First-principles data

cubic SrSnO3 (space group Pm-3m, no. 221) (pressure: 10 GPa) was studied in PBEsol, where its V/N equals 12.7 A^3/atom. When SrSnO3 (Pnma) at ambient pressure is measured, the volume is 13.07 Å³/atom (diffraction).
Within PBEsol, wurtzite AlP (space group P63mc, no. 186) (pressure: 3 GPa) is found to have a static dielectric constant ε0 of 10.5. When AlP (zincblende, F-43m) at ambient pressure is measured, the static permittivity is 9.8 (298 K).
TaNb2N3 (space group P21/m) (+2% uniaxial strain along [001], other dimensions held) was studied in r²SCAN, where its theoretical bandgap equals 0.00 eV.
Within rSCAN, tetragonal Li2TaTe2 (space group P-4m2, no. 115) is found to have a density of states within about 0.2 eV of the Fermi energy of 0.732 states/eV per atom.